Computed values

PBE+U gives KCoMnF6 (Imma) an E_form of -2.73 eV/atom. r2SCAN meta-GGA gives Na3ScF2I4 (I4/mmm) an E_form of -2.11 eV/atom. DFT (PBEsol) predicts that PbLaFeTiO6 (F-43m) (remark: doubtful) has an E_form of -2.42 eV/atom. As measured, Si3N4 (Fd-3m) has a formation enthalpy of -776 kJ/mol (powder, oxide melt drop solution calorimetry). DFT-LDA predicts that gamma-Si3N4 (Fd-3m) (remark: doubtful: it includes the strain energy of another functional's geometry) has an E_form of -1.41 eV/atom. rVV10 gives InB2N2Sb (Cm) an E_form of -0.17 eV/atom. MACE-MPA-0 (machine-learned potential) gives In6P5N (P31m) an E_form of -0.15 eV/atom. DFT (PBEsol) predicts that NiCu8Al3 (I-4m2) has an E_form of -0.23 eV/atom. PET-OMAD-S (machine-learned potential) predicts that Li2Nb3S6Te (Amm2) has an E_form of -1.18 eV/atom. PET-MAD-S 1.6 (machine-learned potential) predicts that NaBiSeTe (R3m) has an E_form of -0.75 eV/atom. PET-OMAD-S (machine-learned potential) predicts that InGa3Se4 (indium gallium selenide) (P3m1) (remark: doubtful: it includes the strain energy of another functional's geometry) has an E_form of -0.52 eV/atom. SevenNet-0+D3(BJ) (machine-learned potential) predicts that KCuO (potassium copper oxide) (I4/mmm) has an E_form of -1.00 eV/atom. PET-OMat-S (machine-learned potential) predicts that Nb2CoInS2 (niobium cobalt indium sulfide) (Pm) has an E_form of -0.44 eV/atom. In experiments on SiC (P63mc), the formation enthalpy is -65.2 kJ/mol (6H, 298 K). PET-MAD-S 1.6 (machine-learned potential) predicts that moissanite-6H (silicon carbide) (starting from P63mc structure 2) (remark: doubtful: it includes the strain energy of another functional's geometry) has an E_form of -0.34 eV/atom. vdW-DF-cx gives an atomically thin sheet of VSnS4 (vanadium tin sulfide) (remark: doubtful: it includes the strain energy of another functional's geometry) an E_form of -0.66 eV/atom. DFT (PBEsol) gives BaSrHf2O6 (P4/mmm) an E_form of -3.50 eV/atom. DFT (PBE) gives WReSSe3 (P3m1) (remark: doubtful: it includes the strain energy of another functional's geometry) an E_form of -0.34 eV/atom.